Calculated properties

paraelectric antimony sulfoiodide by r²SCAN → cohesive energy 2.60 eV per atom
chalcopyrite zinc germanium phosphide (No. 122) by r²SCAN+rVV10 → isotropic shear modulus 55.4 GPa, isotropic Young's modulus 137 GPa, isotropic Poisson's ratio 0.237, elastic constant C11 138 GPa, elastic constant C12 60.4 GPa, elastic constant C13 62.4 GPa
monoclinic K3Cr2P3S12 (No. 14) by GGA-PBE (remark: it relaxed far from the starting structure) → volume 29.0 Å³/atom [expt.: volume = 25.68 Å³/atom (diffraction)]
cubic HoIr (No. 221) by r²SCAN+D3 → formation energy -0.97 eV/atom [expt.: formation enthalpy = -161 kJ/mol (298 K, high temperature calorimetry)]
alpha-magnesium hydride by HSEsol → calculated least direct gap 5.67 eV
cubic barium titanate (No. 221) by BLYP → isotropic shear modulus 98.9 GPa, isotropic Young's modulus 244 GPa, isotropic Poisson's ratio 0.233, elastic constant C11 257 GPa, elastic constant C12 99.6 GPa, elastic constant C13 99.6 GPa [expt.: Young's modulus = 120 GPa (cubic, ceramic, above Tc), C11 = 214 GPa (cubic), C12 = 140 GPa (cubic); BaTiO3 (P4mm): shear modulus = 37 GPa (298 K), Poisson's ratio = 0.34 (ceramic, 298 K, about 99% dense, ultrasonic)]
Bi12GeO20 (I23), on the r2SCAN structure by HSE06 with spin-orbit coupling → calculated band gap 3.28 eV [expt.: band gap = 3.25 eV (photoconductivity)]
orthorhombic LiGaO2 (lithium gallate) (No. 33) by HSE06+D3 (remark: of the electrons alone, at long wavelengths) → refractive index 1.73, birefringence 0.0280 [expt.: refractive index = 1.7131 (at 1064 nm, least principal value)]
siderite (iron carbonate) (No. 167) by revPBE → formation energy -1.06 eV/atom [expt.: formation enthalpy = -741 kJ/mol, or -1.54 eV/atom (298 K)]
alpha-tin selenide by r²SCAN → lattice constant a 11.680 Å, lattice constant b 4.124 Å, lattice constant c 4.700 Å [expt.: a = 4.19, b = 4.46, c = 11.57 Å (orthorhombic layered, on the paper's own axes)]
CaC2-type LuC2 (I4/mmm) by r²SCAN+D4 → formation energy -0.32 eV/atom [expt.: formation enthalpy = -117 kJ/mol (298 K)]
rhodochrosite (MnCO3) (R-3c) by GGA-PBEsol → bulk modulus 108 GPa [expt.: bulk modulus = 114 GPa (rhodochrosite)]